DFT results

| crystal | symmetry | system | theory | remark | result | lab value |
|---|---|---|---|---|---|---|
| AlMo3C2 MAX phase | - | ε_biax = +2.4% in the (0001) plane | LDA (VWN) | - | density of states N(E) averaged over approximately EF ± 0.4 eV 0.733 states/eV per atom | - |
| wurtzite InN | No. 186 | - | GGA-PBEsol | - | C44 47.90 GPa; Poisson's ratio (Voigt–Reuss–Hill average) 0.325; empirical Vickers hardness estimate 8.131 GPa; polycrystalline longitudinal elastic wave velocity vl 5.472 km/s; S-wave velocity of the polycrystalline material 2.784 km/s; Debye temperature ΘD from the average sound velocity 373.4 K | nanoindentation hardness 8.8 GPa (295 K, nanoindentation on the basal faces), Debye temperature 660 K (298 K); InN (P63mc): C44 55 GPa (film, grazing-incidence inelastic x-ray scattering) |
| Pd3Ca2Ba2MgO8 | No. 123 | - | MACE-MPA-0 (machine-learned potential) | - | cell volume per atom 16.3 A^3/atom | - |
| ScBaBO3F2 | No. 190 | - | GGA-PBEsol | - | C13 35.27 GPa; C33 96.06 GPa; C44 38.82 GPa | - |
| Cu2Ni2Ir | No. 139 | - | GGA-PBE | - | net magnetization 0.22 μB/atom | - |
| Ru2PdSi3 | No. 99 | - | GGA-PBEsol | doubtful: it includes the strain energy of another functional's geometry | E_form -0.50 eV per atom | - |
| Pb6C5Ge | No. 156 | - | rev-vdW-DF2 | - | density of states N(E) averaged over approximately EF ± 0.4 eV 0.224 states/eV per atom | - |
| MgZn4CdS6 | C2 | - | MACE-MPA-0 (machine-learned potential) | - | Hill-averaged shear modulus GH 25.82 GPa; polycrystalline Young's modulus (Hill) 68.34 GPa | - |
| C54 TiGe2 | Fddd | - | GGA-PBE | - | cell volume per atom 16.2 A^3/atom | volume 15.97 Å³/atom (diffraction) |
| ScGa3O6 | No. 146 | - | r²SCAN | - | computed minimum vertical band gap 4.276 eV | - |
| ZrCl4 | No. 13 | - | optB88-vdW | doubtful: it includes the strain energy of another functional's geometry | E_form -2.08 eV per atom | formation enthalpy -970 kJ/mol (293 K) |
| HgCd4S5 | No. 44 | ε_biax = +1% in the (001) plane | PET-MAD-S 1.6+D3(BJ) (machine-learned potential) | without LO-TO splitting | highest Γ-point phonon frequency 291 cm^-1 | - |